DFT results

## Ca1 La2 Se4 in #122
r2SCAN+rVV10 results
V/N: 26.1 Å3/atom

## Ca2(CO3)F2 in Pbcn
DFT-r2SCAN results
V/N: 11.7 Å3/atom
measured: volume = 11.82 Å³/atom (diffraction)

## Ni3H5 in R-3m
DFT-r2SCAN results
V/N: 5.7 Å3/atom

## CrB-type CaSi
r2SCAN+rVV10 results
V/N: 23.5 Å3/atom
measured: volume = 24.22 Å³/atom (diffraction)

## O7 Sm3 Ta1 in #38
DFT-PBEsol results
V/N: 13.8 Å3/atom

## Cs2Ta3ReO12 in R3m
DFT-HSE06 results
V/N: 15.8 Å3/atom

## B1 Ge1 Ta1 in #63
DFT-r2SCAN results
V/N: 12.4 Å3/atom

## Ce1 N2 Sr1 in #166
DFT-r2SCAN results
V/N: 17.1 Å3/atom
measured: volume = 17.00 Å³/atom (diffraction)

## I7 Nb3 Te1 in #186
r2SCAN+rVV10 results
V/N: 32.2 Å3/atom

## InNbOF4 in P21/c
r2SCAN+rVV10 results
V/N: 15.8 Å3/atom

## O7 Si2 Tl2 in #12
DFT-r2SCAN results
V/N: 12.8 Å3/atom

## Cs6 K2 O1 in #139
r2SCAN+rVV10 results
V/N: 82.7 Å3/atom